DFT-PBEsol gives MgLaYO4 (magnesium lanthanum yttrium oxide) (space group I4mm) a volume per atom of 12.6 Å³/atom.
DFT-PBEsol predicts that B-Gd2O3 ((001)-plane biaxial strain: -2.4%) has a volume per atom of 13.7 Å³/atom. Experiment gives unstrained Gd2O3 (Ia-3) a volume of 15.70 Å³/atom (diffraction).